Simulation summary

crystal, symmetry, case, expt., functional, remark, calculated electronic band gap [eV]
ordered Sn0.375Ge0.25Si0.375, "P3m1, No. 156", P = 3 GPa, -, AM05+SOC, -, 0.00
Bi3InSe6, R3m, -, "Bi1.5In0.5Se3 (alloy, R-3m): band gap = 0.6 eV (film, optical)", HSE06+D3(BJ), -, 0.98
C8H9NSe, "P-1, No. 2", P = 0.5 GPa, -, HSE06+D3(BJ), -, 2.98
BaSr2S3, Immm, -, -, revPBE0, -, 4.08
Na2OsCl6, "R-3, No. 148", -, -, HSE12s, doubtful, 1.84
CoPd4In, Cmmm, on the lattice of AuPd4In, -, r2SCAN+rVV10, -, 0.00
Cd2Zn4S5Te, "P3, No. 143", -, -, EV93, -, 2.24
C4H8I4Sn, "P-421c, No. 114", -, -, rVV10, -, 2.70
LaPdCuCd, "R3m, No. 160", -, -, HISS+SOC, -, 0.00
Zr2TiS4Se2, "Cm, No. 8", -, -, MVS, -, 0.69
LiAlSe2 (lithium aluminum selenide), "I-42d, No. 122", "under uniaxial strain of -2.4% in the [100] direction, other dimensions fixed", "unstrained LiAlSe2 (Pna21): band gap = 3.6 eV (powder, optical band gap)", DFT-HSE06, -, 3.96
KTlO, "C2/m, No. 12", "under uniaxial strain of -3.6% in the [010] direction, other dimensions fixed", -, DFT-PBEsol, -, 1.06